{"formula": "Ta2Re4W", "sg": "C2/m", "xc": "PBEsol", "density of states within about 0.2 eV of the Fermi level [states/eV per atom]": 0.686, "shear modulus (Hill average) [GPa]": 151.2, "Young's modulus (Hill average) [GPa]": 392.5, "Poisson's ratio (Hill average)": 0.298, "longitudinal speed of sound in a polycrystal [km/s]": 5.161, "transverse speed of sound in a polycrystal [km/s]": 2.769}
{"formula": "In4SeS2", "sg": "R-3m", "xc": "HSE06", "remark": "doubtful", "density of states within about 0.2 eV of the Fermi level [states/eV per atom]": 0.327}
{"formula": "Hf4Te5S", "sg": "C2/m", "xc": "PBEsol", "density of states within about 0.2 eV of the Fermi level [states/eV per atom]": 0.320}
{"formula": "HfPd2NiGe2", "sg": "P-4m2", "case": "in the TiPd2NiGe2 lattice", "xc": "r²SCAN", "density of states within about 0.2 eV of the Fermi level [states/eV per atom]": 0.606}
{"formula": "Ta3Mo5", "sg": "R32", "xc": "HSE06", "density of states within about 0.2 eV of the Fermi level [states/eV per atom]": 0.615}
{"formula": "D019 Fe3Sn", "expt.": "ordered moment 2.2 μB (for Fe, saturation magnetisation)", "xc": "MS-PBEl", "density of states within about 0.2 eV of the Fermi level [states/eV per atom]": 0.626, "spin polarisation near the Fermi level [%]": -25.52, "largest spin moment on one atom [μB]": 2.568}
{"formula": "LaPdAl", "sg": "P-6m2", "xc": "optB88-vdW", "density of states within about 0.2 eV of the Fermi level [states/eV per atom]": 0.878, "mean Fermi velocity [10⁵ m/s]": 4.175}
{"formula": "WPd2NiGe2", "sg": "P-4m2", "case": "under 3 GPa", "xc": "LDA", "density of states within about 0.2 eV of the Fermi level [states/eV per atom]": 0.989}